Computed values

1. FeIr3 (space group Fmmm): PBEsol V/N 13.4 Å³ per atom
2. Si6CSn3Ge2 (space group C2): HSE06 V/N 21.5 Å³ per atom
3. NaFeSe3 (space group R-3): HSE06 V/N 23.7 Å³ per atom
4. In6N3PAs2 (space group P31m), at 6 GPa: PET-MAD-S 1.6 (machine-learned potential) V/N 19.8 Å³ per atom
5. SrPtO3 (space group Imma), -2% biaxial strain in the (100) plane: r²SCAN V/N 12.2 Å³ per atom
6. Ni8B3C (space group P422): r²SCAN V/N 8.5 Å³ per atom
7. Lu2BiAsO8 (space group C2), +1.2% biaxial strain in the (001) plane: r²SCAN (remark: doubtful: the cells may differ in a second way, such as a distortion that only some of them made, so their differences needn't come from the stated change) V/N 12.2 Å³ per atom
8. Co2ZnSn (space group I4/mmm): r²SCAN V/N 13.2 Å³ per atom
9. Sr3STe2 (space group C2/m): PBEsol V/N 32.6 Å³ per atom
10. Ba2NH (space group R3m): r²SCAN V/N 23.6 Å³ per atom [measured: Ba2NH (R-3m): volume = 23.97 Å³/atom (293 K, diffraction)]
11. monoclinic SiAs, at 3 GPa: rVV10 V/N 21.6 Å³ per atom
12. Al4Sn2TeS (space group I-4): OFR2 V/N 27.1 Å³ per atom
13. Sr2Ca2Sb2S (space group I4/mmm): PET-OMat-S (machine-learned potential) V/N 33.3 Å³ per atom
14. Ni2AuCd (space group P4/mmm): r²SCAN+SOC V/N 14.2 Å³ per atom
15. NaHSe (space group Cc): PBEsol V/N 24.4 Å³ per atom
16. MgV2O6 (space group C2/m), -2.4% biaxial strain in the (010) plane: PBEsol V/N 12.6 Å³ per atom [measured: unstrained MgV2O6 (C2/m): volume = 11.28 Å³/atom (diffraction)]
17. MgSnP2O8 (space group C2/m), -1.5% biaxial strain in the (100) plane: PBEsol V/N 11.3 Å³ per atom
18. BiGaO3 (space group Cm), at 12 GPa: r²SCAN+D3(BJ)-ATM V/N 11.6 Å³ per atom
19. CsRbHgTe (space group F-43m): r²SCAN V/N 43.0 Å³ per atom
20. KAg2AlF6 (space group Fm-3m): r²SCAN V/N 14.6 Å³ per atom
21. NiZnAs (space group P4/nmm): r²SCAN V/N 14.3 Å³ per atom
22. CuGa2AsS2 (space group I-4m2): PBEsol V/N 19.7 Å³ per atom
23. Mg3Hg3Se2S4 (space group Cm): PBEsol V/N 25.0 Å³ per atom
24. ordered Cd0.4Hg0.4Zn0.2Se (space group Cm), -1.5% biaxial strain in the (001) plane: HSE06 V/N 27.5 Å³ per atom